Calculated properties

Crystal  Symmetry  Functional  Remark  Formation energy [eV per atom]  experimental value
Zn$_3$MgSe$_2$Te$_2$  Cm, No. 8  DFT-LDA  -  -0.54  -
MoZnSrBaO$_6$  F-43m, No. 216  r²SCAN  -  -2.58  -
As$_3$PO$_4$F$_4$  P1, No. 1  r2SCAN+D3(BJ)  -  -1.80  -
GaLu$_2$Te  R-3m, No. 166  HSE  doubtful: it includes the strain energy of another functional's geometry  -0.96  -
Co2FeSi  Fm-3m  SCAN  doubtful: it includes the strain energy of another functional's geometry  -0.49  formation enthalpy -154 kJ/mol, or -0.398 eV/atom (powder, 298 K, high-temperature direct synthesis calorimetry)
SnPo  F-43m, No. 216  r2SCAN+rVV10+SOC  -  0.23  -
Nb$_2$LuLaO$_8$  I-4, No. 82  MACE-MPA-0 (machine-learned potential)  -  -3.26  -
TiZrNb$_2$N$_4$  P3m1, No. 156  PET-OMAD-S (machine-learned potential)  -  -1.62  -
Hg$_2$Zn$_3$Te$_5$  R3m, No. 160  PET-MAD-S 1.6 (machine-learned potential)  -  -0.42  -
HgMgCd$_4$Se$_5$Te  Cm, No. 8  r2SCAN+D3(BJ)  -  -0.72  -
Al$_3$Zn$_2$IrY$_3$  P-62m, No. 189  HSE  doubtful: it includes the strain energy of another functional's geometry  -0.71  -
Tl$_2$SrSb$_2$  R-3m, No. 166  r²SCAN  -  -0.43  -
Li$_3$H$_2$F  P-3m1, No. 164  vdW-DF-cx  -  -1.36  -
AlCo$_2$Si$_2$  P-3m1, No. 164  GGA-PBEsol  -  -0.62  -
ScGa2AlN4  Cmmm  r²SCAN  -  -0.99  -
WReS$_2$Se$_2$  Cm, No. 8  rVV10  -  -0.44  -